Calculated properties

[GAM] ordered In0.5Ga0.25Al0.25P (space group No. 156): calculated lowest direct band-gap energy E_dir = 1.227 eV
[r²SCAN] Mg3CdO4 (space group Pmmm), +0.75% uniaxial strain along [100]: calculated lowest direct band-gap energy E_dir = 3.463 eV
[r2SCAN0] In3As2Sb (space group P31m): calculated lowest direct band-gap energy E_dir = 0.882 eV
[DFT-LDA] BaHBrCl (space group No. 6), pressure: 2 GPa: calculated lowest direct band-gap energy E_dir = 4.930 eV
[mBJ] NaHgSbSe4 (space group No. 82): calculated lowest direct band-gap energy E_dir = 2.039 eV
[HSE] Ag2MgSnCl6 (space group No. 146): calculated lowest direct band-gap energy E_dir = 4.455 eV, directionally averaged hole effective mass (harmonic mean) = 2.510 mₑ, G_VRH = 9.02 GPa, E_VRH = 24.99 GPa, elastic stiffness coefficient c11 = 53.71 GPa, elastic stiffness coefficient c12 = 31.83 GPa
[CAM-B3LYP] Sn4TiS4Se6 (space group No. 156), pressure: 1 GPa: calculated lowest direct band-gap energy E_dir = 3.643 eV
[WC] zinc-blende Si0.5Ge0.5 (space group No. 216), +1.2% uniaxial deformation along [001]: calculated lowest direct band-gap energy E_dir = 1.427 eV
[HSE] Mg2Cd4SeTe5 (space group No. 156): calculated lowest direct band-gap energy E_dir = 1.478 eV, directionally averaged hole effective mass (harmonic mean) = 0.324 mₑ
[HSE] BeHgZnSe3 (space group No. 44), lattice parameters set to BeHgZnS3 values: calculated lowest direct band-gap energy E_dir = 2.095 eV
[rMGGAC] GeSi5 (space group Imm2), +2% uniaxial strain along [001]: calculated lowest direct band-gap energy E_dir = 1.636 eV
[HSE] ordered ZnS0.75Se0.25 (space group No. 156): calculated lowest direct band-gap energy E_dir = 2.763 eV
[HISS+SOC] Cu4TiSe4 (space group I-42m): calculated lowest direct band-gap energy E_dir = 2.671 eV [observed: Cu4TiSe4 (cubic, sulvanite-related 2x2x2 superstructure, F-43c): smallest direct gap 1.31 eV (powder, diffuse reflectance)]
[HISS] Ag2AlAsS4 (space group No. 1), under biaxial strain of +2.4% in the (001) plane (remark: doubtful: the cells may differ in a second way, such as a distortion that only some of them made, so their differences needn't come from the stated change): calculated lowest direct band-gap energy E_dir = 3.380 eV, energy difference ΔE with respect to the unstrained lattice = -1.344 meV/atom, average of the two in-plane principal stresses (tension taken as positive) = 0.082 GPa
[HSE] Cd2Ta2O7 (space group No. 227): calculated lowest direct band-gap energy E_dir = 4.088 eV
[evGW0@r2SCAN] SrH2GeO2BrCl (space group No. 8): calculated lowest direct band-gap energy E_dir = 4.966 eV
[LAK] La3LuO6 (space group No. 156): calculated lowest direct band-gap energy E_dir = 4.535 eV
[LDA+SOC] LaTe2 (space group No. 12): calculated lowest direct band-gap energy E_dir = 0.900 eV
[HSE] BaGe2Br6 (space group No. 12), lattice parameters set to PbGe2Br6 values: calculated lowest direct band-gap energy E_dir = 3.337 eV
[TASK] MgCN2 (space group P63/mmc): calculated lowest direct band-gap energy E_dir = 5.597 eV
[GLLB-SC] 3R-CuAlO2, +1% uniaxial deformation along [0001]: calculated lowest direct band-gap energy E_dir = 4.345 eV
[HSE] InAl2P2As (space group P3m1): calculated lowest direct band-gap energy E_dir = 2.518 eV, directionally averaged hole effective mass (harmonic mean) = 0.282 mₑ
[GGA-PBEsol] ordered Al0.5Ga0.5P0.5As0.25Sb0.25 (space group No. 25): calculated lowest direct band-gap energy E_dir = 0.557 eV
[DD-r2SCANH] Ga2AlPAs2 (space group I-4m2), +0.8% biaxial strain in the (001) plane: calculated lowest direct band-gap energy E_dir = 2.107 eV